Li2Mg2(SO4)3 (Pbcn): theory against experiment

Volume: expt.: 11.87 Å³/atom (diffraction) | calculated: DFT (r2SCAN) 11.91 Å³/atom